First-principles data

We ran hybrid DFT (HSE06) on rhombohedral LaCaNO (R3m) and found that its calculated band gap is 2.90 eV. We ran DFT (r2SCAN) on orthorhombic Ga<sub>2</sub>Zn<sub>2</sub>Y (Fmmm) and found that its density of states within about 0.4 eV of the Fermi level is 0.238 states/eV per atom. When monoclinic ordered In<sub>2</sub>Se<sub>2.5</sub>S<sub>0.5</sub> (Cm) is calculated with PET-MAD-S 1.6+D3(BJ) (machine-learned potential), the volume is 25.2 Å³/atom. We ran hybrid DFT (HSE06) on orthorhombic WTa<sub>3</sub>Si<sub>2</sub> (Fmm2) and found that its volume is 15.6 Å³/atom. We ran hybrid DFT (HSE06) on orthorhombic Pt<sub>3</sub>GeSi<sub>2</sub> (C222) (remark: doubtful) and found that its volume is 16.0 Å³/atom. We ran DD-RSH-CAM on rhombohedral AlZnScO<sub>4</sub> (R3m) (ε = +2.4% along [0001], all other strain components zero) and found that its calculated band gap is 6.39 eV. When L12 PtFe<sub>3</sub> (Pm-3m) is calculated with DFT (PBEsol), the volume is 12.4 Å³/atom. When it is measured, the volume is 12.97 Å³/atom (diffraction). When orthorhombic SnCaS<sub>3</sub> (Pnma) is calculated with DFT (r2SCAN) (remark: doubtful), the mean electronic relative permittivity is 8.189 and the long-wavelength refractive index (mean over directions) is 2.862. When trigonal Fe<sub>5</sub>Ge (P-3m1) is calculated with DFT (PBEsol) (remark: without LO-TO splitting), the highest zone-center phonon frequency is 297 cm-1. We ran DFT (PBEsol) on Pb4ZnS5 (I4) (remark: doubtful) and found that its mean electronic relative permittivity is 14.62 and its long-wavelength refractive index (mean over directions) is 3.823. When tetragonal hafnium oxide (-2.4% (100) biaxial strain) is calculated with DFT (PBEsol) (remark: doubtful: two programs disagree under PBEsol), the lowest optical phonon at the zone centre (negative if imaginary) is 40.03 cm⁻¹. When W2Al (P-3m1) is calculated with BEEF-vdW (remark: without LO-TO splitting), the highest zone-center phonon frequency is 305 cm-1.